crystal & symmetry & case & functional & remark & result & observed \\
\hline
ordered In₀.₂₅Al₀.₇₅As₀.₂₅P₀.₇₅ & R3m, No. 160 & - & PBEsol & - & volume 22.2 Å³/atom & - \\
InGa₂As₃ & C2/m, No. 12 & - & PBEsol & - & formation energy -0.13 eV/atom & - \\
Zr₂NbAu & P4/mmm, No. 123 & - & PBEsol & - & elastic constant C33 173.3 GPa; elastic constant C44 62.59 GPa; Poisson's ratio (Hill average) 0.367; longitudinal speed of sound in a polycrystal 4.372 km/s; transverse speed of sound in a polycrystal 2.002 km/s; elastic Debye temperature 250.3 K & - \\
RuCoAl & Cmcm, No. 63 & -1.6% biaxial strain parallel to (001) & HSE12 & - & calculated band gap 0.00 eV & - \\
Mg3CdO4 & Imm2 & - & PBEsol & - & static dielectric constant 9.7 & - \\
ScHfCu2 & I4/mmm & - & r2SCAN & - & density 8.661 g/cm³; mean distance to the nearest neighbour 2.795 Å; lattice constant a 4.563 Å; lattice constant c 6.455 Å; mean distance from the Cu site to its 14 nearest neighbours 2.980 Å & - \\
LiAgGa₂Te₄ & I4̄, No. 82 & +1.2% strain applied along the [110] axis & HSE06 & - & calculated band gap 1.89 eV & - \\
MgZnO2 & P4/nmm & at 1.5 GPa & revPBE0 & - & calculated band gap 4.64 eV & MgZnO2 (alloy, P63mc): band gap 4.5 eV (film) \\
PbSi₂CGe₂ & P3m1, No. 156 & +3% biaxial strain parallel to (112̄0) & mBEEF & - & density of states within about 0.2 eV of the Fermi level 0.047 states/eV per atom; energy relative to the unstrained cell 19.57 meV/atom; mean in-plane stress, positive in tension 5.136 GPa & - \\
SrMgAg₂ & R3̄m, No. 166 & - & PBEsol & - & bulk modulus 38 GPa & - \\
LaIn₂SbTe₆ & Pm, No. 6 & - & r²SCAN+rVV10 & - & electron effective mass 0.29 m_e & - \\
AlSn₃C₃N & Pm, No. 6 & - & r2SCAN & without LO-TO splitting & highest zone-center phonon 707 cm-1 & - \\
Au₃Ag₂ & C2/m, No. 12 & at 2 gigapascals & HSE06 & - & density of states within about 0.2 eV of the Fermi level 0.214 states/eV per atom & - \\
Cs₂Na₂HgP₂ & R3̄m, No. 166 & - & PBEsol & - & elastic Debye temperature 113.2 K & - \\
ScCoH₆ & R3̄m, No. 166 & - & PBEsol & - & bulk modulus 100 GPa & - \\
SrSnPbTe3 & Imm2 & - & PBEsol & - & shear modulus (Hill average) 21.48 GPa; Young's modulus (Hill average) 55.04 GPa; Poisson's ratio (Hill average) 0.281; longitudinal speed of sound in a polycrystal 3.287 km/s; transverse speed of sound in a polycrystal 1.814 km/s & - \\